Calculated properties

MgZnBr4 (space group P2/m, monoclinic) was studied in HSE06, where its calculated least direct gap equals 4.76 eV.

Zn2Ga2O5 (space group Imm2, orthorhombic) was studied in HSE06, where its calculated least direct gap equals 2.79 eV.

Within HSE06, corundum-type Lu2S3 is found to have a calculated least direct gap of 3.85 eV and a calculated band gap with spin-orbit coupling of 3.44 eV. Experimentally, it has a band gap of 3.44 eV (295 K, optical absorption edge).

Within HSE06, CuPt-ordered Ga2AsP is found to have a calculated least direct gap of 1.92 eV. In experiments on GaP0.5As0.5 (alloy, F-43m), the smallest direct gap is 2.04 eV (polycrystal, 1e+17 carriers per cm³, 300 K, electroreflectance).

Within HSE06, Li5Al10Nb3V2N20 (space group P21) is found to have a calculated least direct gap of 3.19 eV.

Re3Si4Te3 (space group Im-3m, cubic) was studied in HSEsol, where its calculated least direct gap equals 1.20 eV, its calculated band gap with spin-orbit coupling equals 0.93 eV and its density equals 9.97 g/cm³.

ZnAs2 (space group C2/c, monoclinic) was studied in HSE06, where its calculated least direct gap equals 0.42 eV. Experiment gives ZnAs2 (P21/c) a band gap of 0.9 eV (298 K).

Within r²SCANh, BaAu2SiTe4 (space group I222) is found to have a calculated least direct gap of 1.05 eV, a density of 6.58 g/cm³ and an energy above competing phases of 0 meV/atom.